Computed values

Crystal & Symmetry & Theory & Result & experiment \\
\hline
Al4 La2 Ni1 Si2 & No. 139 & MACE-MPA-0 (machine-learned potential) & elastic constant C44 37.02 GPa; Poisson's ratio (Hill average) 0.250; longitudinal speed of sound in a polycrystal 5.445 km/s; transverse speed of sound in a polycrystal 3.145 km/s; elastic Debye temperature 383.6 K & - \\
CoGe & P6/mmm & PET-OMat-S (machine-learned potential) & elastic constant C44 84.91 GPa; Poisson's ratio (Hill average) 0.253; longitudinal speed of sound in a polycrystal 6.004 km/s; transverse speed of sound in a polycrystal 3.451 km/s; elastic Debye temperature 474.3 K & CoGe (P213): Debye temperature = 403 K (calorimetric, T^3 term of the low-temperature heat capacity) \\
Ni5Sn2 & P4/mmm & MACE-MPA-0 (machine-learned potential) & elastic constant C44 64.14 GPa; Poisson's ratio (Hill average) 0.344; longitudinal speed of sound in a polycrystal 4.803 km/s; transverse speed of sound in a polycrystal 2.345 km/s; elastic Debye temperature 322.2 K & - \\
Hf1 Po1 & No. 194 & PET-MAD-S 1.6 (machine-learned potential) & elastic constant C44 43.97 GPa; Poisson's ratio (Hill average) 0.261; longitudinal speed of sound in a polycrystal 3.473 km/s; transverse speed of sound in a polycrystal 1.975 km/s; elastic Debye temperature 221.3 K & - \\
Mn2Cu3Al & P4mm & PET-OMat-S (machine-learned potential) & elastic constant C44 99.07 GPa; Poisson's ratio (Hill average) 0.319; longitudinal speed of sound in a polycrystal 4.932 km/s; transverse speed of sound in a polycrystal 2.542 km/s; elastic Debye temperature 362.1 K & - \\
Ge2 In4 La2 Rh1 & No. 139 & MACE-MPA-0 (machine-learned potential) & elastic constant C44 30.04 GPa; Poisson's ratio (Hill average) 0.275; longitudinal speed of sound in a polycrystal 3.825 km/s; transverse speed of sound in a polycrystal 2.131 km/s; elastic Debye temperature 242.0 K & - \\
Ge1 S4 Sc2 & No. 227 & r2SCAN & elastic constant C44 7.16 GPa; Poisson's ratio (Hill average) 0.430; longitudinal speed of sound in a polycrystal 4.949 km/s; transverse speed of sound in a polycrystal 1.729 km/s; elastic Debye temperature 207.2 K & - \\
As2 Hf6 Mn1 & No. 189 & PET-OMat-S (machine-learned potential) & elastic constant C44 78.70 GPa; Poisson's ratio (Hill average) 0.301; longitudinal speed of sound in a polycrystal 4.084 km/s; transverse speed of sound in a polycrystal 2.178 km/s; elastic Debye temperature 271.9 K & - \\
EuCuSH & P4/nmm & SevenNet-l3i5 (machine-learned potential) & elastic constant C44 37.88 GPa; Poisson's ratio (Hill average) 0.294; longitudinal speed of sound in a polycrystal 4.251 km/s; transverse speed of sound in a polycrystal 2.296 km/s; elastic Debye temperature 302.8 K & - \\
C1 Ca2 Ir1 Zn1 & No. 123 & PET-OMat-S (machine-learned potential) & elastic constant C44 25.90 GPa; Poisson's ratio (Hill average) 0.264; longitudinal speed of sound in a polycrystal 4.701 km/s; transverse speed of sound in a polycrystal 2.663 km/s; elastic Debye temperature 323.8 K & - \\
Cu1 In2 Ni3 & No. 156 & SevenNet-0 (machine-learned potential) & elastic constant C44 51.80 GPa; Poisson's ratio (Hill average) 0.417 & - \\
Ag1 In1 S1 Te1 & No. 160 & PET-OMat-S (machine-learned potential) & elastic constant C44 10.15 GPa; Poisson's ratio (Hill average) 0.411; longitudinal speed of sound in a polycrystal 3.175 km/s; transverse speed of sound in a polycrystal 1.234 km/s; elastic Debye temperature 133.4 K & - \\
Al1 Mo5 V4 & No. 123 & PET-OMAD-S (machine-learned potential) & elastic constant C44 36.87 GPa; Poisson's ratio (Hill average) 0.392; longitudinal speed of sound in a polycrystal 5.646 km/s; transverse speed of sound in a polycrystal 2.383 km/s; elastic Debye temperature 331.2 K & - \\
Cu4 La2 P3 & No. 119 & MACE-MPA-0 (machine-learned potential) & elastic constant C44 28.33 GPa; Poisson's ratio (Hill average) 0.307; longitudinal speed of sound in a polycrystal 4.744 km/s; transverse speed of sound in a polycrystal 2.503 km/s; elastic Debye temperature 319.4 K & - \\
IrCu3Al4 & P4/mmm & MACE-MPA-0 (machine-learned potential) & elastic constant C44 83.25 GPa; Poisson's ratio (Hill average) 0.372 & - \\
Cs1 Gd4 Rb3 Se8 & No. 166 & r2SCAN & elastic constant C44 23.05 GPa; largest spin moment on one atom 7.024 μB; Poisson's ratio (Hill average) 0.247; longitudinal speed of sound in a polycrystal 3.573 km/s; transverse speed of sound in a polycrystal 2.072 km/s; elastic Debye temperature 215.7 K & - \\
Co1 Fe3 Ni1 Pd1 & No. 156 & PBEsol & elastic constant C44 61.88 GPa; Poisson's ratio (Hill average) 0.341; longitudinal speed of sound in a polycrystal 5.719 km/s; transverse speed of sound in a polycrystal 2.807 km/s; elastic Debye temperature 413.6 K & - \\
Al3 Co4 V1 & No. 123 & MACE-MPA-0 (machine-learned potential) & elastic constant C44 111.5 GPa; Poisson's ratio (Hill average) 0.329; longitudinal speed of sound in a polycrystal 6.431 km/s; transverse speed of sound in a polycrystal 3.245 km/s; elastic Debye temperature 477.7 K & - \\
Al4 Cu1 Ge2 La1 & No. 166 & MACE-MPA-0 (machine-learned potential) & elastic constant C44 36.19 GPa; Poisson's ratio (Hill average) 0.301; longitudinal speed of sound in a polycrystal 5.246 km/s; transverse speed of sound in a polycrystal 2.797 km/s; elastic Debye temperature 341.7 K & - \\
Mn2 N1 Rh1 & No. 187 & SevenNet-0 (machine-learned potential) & elastic constant C44 50.71 GPa; Poisson's ratio (Hill average) 0.414; longitudinal speed of sound in a polycrystal 6.685 km/s; transverse speed of sound in a polycrystal 2.558 km/s; elastic Debye temperature 388.9 K & - \\
Co5 Mo1 Pt1 Ta1 & No. 123 & MACE-MPA-0 (machine-learned potential) & elastic constant C44 150.7 GPa; Poisson's ratio (Hill average) 0.279; longitudinal speed of sound in a polycrystal 5.776 km/s; transverse speed of sound in a polycrystal 3.198 km/s; elastic Debye temperature 455.4 K & - \\
In1 Mg7 & No. 187 & MACE-MPA-0 (machine-learned potential) & elastic constant C44 16.37 GPa; Poisson's ratio (Hill average) 0.298; longitudinal speed of sound in a polycrystal 4.808 km/s; transverse speed of sound in a polycrystal 2.578 km/s; elastic Debye temperature 302.2 K & - \\
Ag2 Al1 Cu1 Sc4 & No. 166 & PET-OMat-S (machine-learned potential) & elastic constant C44 29.65 GPa; Poisson's ratio (Hill average) 0.318; longitudinal speed of sound in a polycrystal 4.889 km/s; transverse speed of sound in a polycrystal 2.526 km/s; elastic Debye temperature 313.1 K & - \\
CdBe4S2Se3 & I-4m2 & PET-OMat-S (machine-learned potential) & elastic constant C44 45.26 GPa; Poisson's ratio (Hill average) 0.262; longitudinal speed of sound in a polycrystal 5.561 km/s; transverse speed of sound in a polycrystal 3.157 km/s; elastic Debye temperature 397.4 K & - \\